Simulation summary

Within PET-OMAD-S (machine-learned potential), a Bi substitutional on Si in Ni4GeSi (space group Pmn21) (1 in 4) is found to have a substitution energy E_sub of 3.09 eV.
Within PBE+D3, PbSiO3 (space group Pm-3m) is found to have a volume of 10.5 Å³/atom. Measurements on PbSiO3 (P2/c) find a volume of 14.93 Å³/atom (diffraction).
Ge3Si3N8 (space group Pm) was studied in r2SCAN, where its theoretical maximum gap around the Fermi energy equals 3.870 eV and its theoretical energy separation between the highest filled and lowest empty states equals 3.870 eV.
Au substituting for Zn in Mg2ZnO3 (space group P2/m) (1 in 8) was studied in r2SCAN, where its substitution energy E_sub equals 5.34 eV.
Within PET-OMAD-S (machine-learned potential), Sn substituting for Al in BaAlSiH (space group P3m1) (under +0.5% of biaxial strain in the (0001) plane (on the ordered crystal's own axes), 1 in 9) is found to have a substitution energy E_sub of 0.51 eV.
Within LDA, a neutral N vacancy (next to 3 Al and 1 Ga) in In2GaAlN4 (space group P3m1) (32-atom cell, from the pure elements) (remark: doubtful: it includes the strain energy of another functional's geometry) is found to have an energy of formation of 4.49 eV.
In2GaAl3P6 (space group P31m) was studied in PBE, where its formation energy per atom equals -0.44 eV atom⁻¹.
Within PBE, lanthanum lutetium oxide (space group P3m1) is found to have a theoretical lowest direct bandgap of 4.497 eV. As measured, LaLuO3 (Pnma) has an optical gap of 5.6 eV (at an unstated temperature, on a single crystal).
a CuAl3(10-10) slab (space group P-3m1) (4.8 Å film) was studied in PBE+D3(BJ) (remark: doubtful: the k-mesh, or the interpolation on it, may be too coarse), where its mean density of states in a window of roughly ±0.2 eV centred on EF equals 0.198 states/eV per atom.
Within PBE+rVV10L, a pyrite-type CdS2(0 0 1) slab (6.3 Å film) (remark: doubtful: it includes the strain energy of another functional's geometry) is found to have a surface energy σ of 0.32 J/m^2.
Within SevenNet-l3i5 (machine-learned potential), the neutral O interstitial in PdAu (space group R-3m) (under +1% of biaxial strain in the (0001) plane ({111} on the underlying cubic axes), 32-atom cell, Au-rich) is found to have an energy of formation of 0.48 eV.
The (001) surface of Cu (space group Fm-3m) (8.9 Å film) was studied in PBEsol, where its surface energy σ equals 1.78 J/m^2. When Cu (fcc, Fm-3m) is measured, the mean surface energy is 1.7 J/m².
an In3As2Sb(11-20) slab (space group P3m1) (6.6 Å film) was studied in HSE03, where its electron affinity equals 4.40 eV.
a ruthenium(10-10) slab (11.6 Å film) was studied in PW91, where its work function φ equals 4.65 eV. Measurements on it find a work function of 4.6 eV (single crystal, (10-10) face, recommended from several methods).
Within PBEsol+U, a Mn substitutional on Zn in MgZn2O3 (space group Imm2) (25% Mn) is found to have a total magnetic moment per cell of 5 Bohr magnetons and a maximum atom-resolved spin moment of 4.001 Bohr magnetons.
Within LDA, a baddeleyite-type titanium dioxide(0 0 1) slab (space group P21/c) (10.0 Å film) is found to have an electron affinity of 5.35 eV. In the lab, TiO2 (phase not stated) shows an electron affinity of 4 eV.
Within PET-OMat-S (machine-learned potential), rock-salt nickel oxide (remark: not the ground state) is found to have a volume of 9.4 Å³/atom. When NiO (Fm-3m) is measured, the volume is 9.12 Å³/atom (diffraction).
Within LDA, the (010) surface of HfTiSi2 (space group Pmc21) (10.3 Å film) is found to have a work function φ of 3.87 eV.
Y2Ni2BiSb (space group R3m) was studied in BLYP, where its conduction-band effective mass equals 0.78 m_e.
A sheet of In2SeS (space group R3m) (2 layers) was studied in HSE06@PBE (remark: doubtful), where its E_vac − E_VBM equals 6.46 eV.
Ge substituting for Bi in K2AgBiSb2 (space group P-4m2) (1 in 4) was studied in PBEsol, where its a equals 5.003 angstrom, its lattice constant c equals 7.822 angstrom, its doped-site bond distance d_avg, averaged over the 4 nearest neighbours equals 2.723 angstrom and its volume change per atom equals -1.112 %.
a cuprite cuprous oxide(1 1 1) slab (7.3 Å film) was studied in PBE (remark: doubtful: it includes the strain energy of another functional's geometry), where its surface energy σ equals 0.70 J/m^2.
Within PBE, a Zn substitutional on Ga in gallium antimonide (1 in 16) is found to have a substitution energy E_sub of 0.27 eV.
Ga2S3 (space group Imm2) was studied in LDA, where its formation energy per atom equals -0.75 eV atom⁻¹. As measured, Ga2S3 (Cc) has a formation enthalpy of -122.8 kcal/mol (298 K).
a W3Ge2Si4(0 1 0) slab (space group C2/m) (6.9 Å film) was studied in PBE, where its mean nearest-neighbour (NN) spacing equals 2.542 angstrom, its geometric slab thickness excluding atomic radii equals 5.076 angstrom and its minimum distance between any two atoms equals 2.509 angstrom.
Within r2SCAN, a Na2PdC2(11-20) slab (space group P-3m1) (8.9 Å film) is found to have an E_vac − E_VBM of 3.74 eV.
Within PBE, epsilon-Ag3Sn (space group Pmmn) is found to have a volume of 19.4 Å³/atom. When Ag3Sn (Pmmn) is measured, the volume is 18.49 Å³/atom (diffraction).
Within PBE+D3, a Br substitutional on Se in Al2SeS (space group P-6m2) (1 in 8) (remark: doubtful: the moment doesn't fit the electron count, so bands are partly filled on this k-mesh) is found to have a total magnetic moment per cell of 0.797 Bohr magnetons and a maximum atom-resolved spin moment of 0.171 Bohr magnetons.
The (110) surface of PdAsSe (space group P213) (12.9 Å film) was studied in PBEsol, where its work function φ equals 5.06 eV.
YSc3Pt4Bi4 (space group P-43m) was studied in r2SCAN, where its bulk elastic modulus equals 106 GPa.
α-NaFeO2-type potassium bismuth sulfide was studied in HSE06@PBE, where its theoretical maximum gap around the Fermi energy equals 2.214 eV and its theoretical energy separation between the highest filled and lowest empty states equals 2.214 eV. In the lab, it shows a band gap of 1.55 eV (powder, diffuse reflectance).
a gallium arsenide(1 1 0) slab (18.3 Å film) was studied in PBE+D3(BJ), where its E_vac − E_VBM equals 4.85 eV. In the lab, it shows an ionisation energy of 5.4 eV (single crystal, (110) face, cleaved surface, photoelectric yield spectra).